Formula  Space group  Functional  Remark  Result  measured
Hf2CS MAX phase  P63/mmc  DFT (r2SCAN)  -  minimum over directions of the r2SCAN phonon-limited resistivity ρ at 300 K 12.09 uOhm cm; resistivity anisotropy ρ_max/ρ_min (r2SCAN) 2.01; phonon-limited resistivity at 77 K from the Ziman formula (r2SCAN) 1.70 uOhm cm; temperature coefficient of the phonon-limited resistivity at 300 K in r2SCAN 0.419 % per K; Drude momentum relaxation time at T = 300 K calculated with r²SCAN 29.0 fs; plasma energy ħω_p (r2SCAN) 3.41 eV  -
GaAsO4  I-4  DFT (PBEsol)  -  calculated minimum direct band gap 3.99 eV  -
GeBrF  P212121  r2SCAN+rVV10  -  maximum zone-center phonon frequency without the nonanalytic correction 439 cm^-1; wavenumber of the most intense Raman band in the 120–400 cm⁻¹ region 199 cm^-1; absolute Raman efficiency of the dominant line in the 120–400 cm⁻¹ window 1088.7 10⁻⁹ per cm and steradian; total Raman scattering efficiency in the 120–400 cm⁻¹ range (excluding LO modes) 1600.1 10⁻⁹ per cm and steradian; fraction of the full spectrum's integrated Raman intensity due to the strongest line from 120 to 400 cm⁻¹ 38 %  -
Ba2Cd2SbAs2  C2/m  r2SCAN+rVV10  -  theoretical density 6.03 g/cm^3; ΔE vs. competing phases 24 meV/atom; cohesion energy 3.20 eV per atom  -
LaPd5  Cmmm  PBEsol with the coupling to phonons  -  electronic specific heat coefficient γ 9.01 mJ/(mol K²)  -
TiIn3  I4/mmm  anisotropic Eliashberg theory in PBEsol  -  critical temperature within the anisotropic Migdal–Eliashberg formalism 0.0 K  -
Hg3Pb4  I-43d  a learned potential, Reuss's bound at 300 K, on a structure that the potential relaxed and DFT didn't  -  MLFF Reuss bound on the bulk modulus at T = 300 K 43.6 GPa  -
Li2BeF4  Pnma  r2SCAN+rVV10  -  ΔEf -3.4 eV per atom  Li2BeF4 (R-3): formation enthalpy -2255.2 kJ/mol
AgNO3  R3c  hybrid DFT (HSE06)  -  calculated minimum direct band gap 3.76 eV  -
RbBiTi2O6  Amm2  DFT (r2SCAN)  without LO-TO splitting  highest Γ-point phonon frequency 850 cm^-1  -
Y3Sc6Tl2PbC3  C2/m  DFT (r2SCAN)  -  ΔEf -0.7 eV per atom  -
CsLiO  P21/c  r2SCAN+rVV10  -  theoretical density 4.54 g/cm^3; cohesion energy 3.33 eV per atom  -
half-Heusler LiMgBi  -  hybrid DFT (HSE06)  -  calculated band gap 0.7 eV  band gap 0.4 eV (antifluorite type)
La3GaN  Cmcm  DFT (r2SCAN)  -  ΔEf -0.9 eV per atom  -
Zn3In2S6  P2/m  DFT (r2SCAN)  -  average volume per atom 22 Å³ per atom  Zn3In2S6 (P3m1): volume 22.29 Å³/atom (diffraction)
orthorhombic perovskite YScO3  -  DFT (r2SCAN)  -  theoretical density 4.93 g/cm^3; ΔE vs. competing phases 15 meV/atom; cohesion energy 7.19 eV per atom  density 4.931 g/cm³ (perovskite, from unit-cell volume)